DFT results

1. orthorhombic CuNi$_{2}$Sn (Pmmm, no. 47): HSEsol+SOC volume per atom 12.6 Å^3/atom [measured: CuNi2Sn (Fm-3m): volume = 13.05 Å³/atom (diffraction)]
2. Tl2PdClBr3 (Amm2), (010) surface, 10.1 Å film: optB88-vdW electron affinity (EA) 4.21 eV
3. orthorhombic AsNi$_{2}$O$_{8}$P (Imm2, no. 44): r2SCAN volume per atom 8.8 Å^3/atom
4. Hg2Zn3Se4Te (R3m), (010) surface, 4.2 Å film: HSE06 ionization potential (IP) 6.07 eV
5. monoclinic Al$_{2}$Cl$_{8}$V (C2/c, no. 15), neutral Al monovacancy ($\mathrm{v_{Al}}$), 44 atoms/cell: rVV10 cell spin magnetic moment 9 Bohr magnetons, largest local spin magnetic moment μ$_{spin}$ 2.376 Bohr magnetons
6. orthorhombic FeGeNb (Pnma, no. 62), (010) surface plane, 9.5 Å thick: r2SCAN+rVV10 electronic DOS in a window of about ±0.2 eV centered on the Fermi energy 0.611 states/eV per atom, spin polarization P close to the Fermi level -29.83 %, largest local spin magnetic moment μ$_{spin}$ 3.016 Bohr magnetons
7. Ba3Sc2Bi4 (C2/m), neutral Ba vacancy (3-fold site), 27-atom cell, from the pure elements: SevenNet-0 (machine-learned potential) E$_{form}$ 2.89 eV
8. orthorhombic NbSi$_{4}$Ti$_{2}$V (Pmmm, no. 47): r2SCAN electronic DOS in a window of about ±0.4 eV centered on the Fermi energy 0.527 states/eV per atom
9. rhombohedral Fe$_{3}$Sb$_{2}$Ti$_{2}$ (R3m, no. 160), (11-20) surface plane, 4.2 Å thick: r2SCAN ionization potential (IP) 4.18 eV
10. orthorhombic ordered Ta$_{0.5}$Nb$_{0.5}$Mo (Cmm2, no. 35), (010) surface plane, 6.9 Å thick: rev-vdW-DF2 electronic DOS in a window of about ±0.2 eV centered on the Fermi energy 1.025 states/eV per atom
11. SrPd2Ga (C2/m), Li substituting for Ga (site 2 of 2), 1 in 9: PBEsol electronic DOS in a window of about ±0.4 eV centered on the Fermi energy 0.386 states/eV per atom
12. monoclinic AgInTe$_{3}$Zr (P2$_{1}$/m, no. 11): PET-OMat-S (machine-learned potential) lowest Γ-point phonon frequency excluding acoustic modes (imaginary reported as negative) 26.32 cm^-1
13. HfAg, (001) film, about 13 Å thick, with Zr for the outermost Hf: PBEsol workfunction 4.12 eV
14. D019 Ir$_{3}$Mo: r2SCAN E$_{form}$ -0.35 eV atom⁻¹
15. tetragonal RhSn$_{2}$ (I4/mcm, no. 140), (101) surface plane, 6.4 Å thick: PBEsol surface energy σ 1.00 J/m^2
16. rhombohedral GaO$_{6}$ScZn$_{3}$ (R3m, no. 160), neutral O monovacancy (VO) (site 3 of 6), 33-atom host supercell, chemical potentials taken from the elemental phases: SevenNet-0 (machine-learned potential) E$_{form}$ 4.64 eV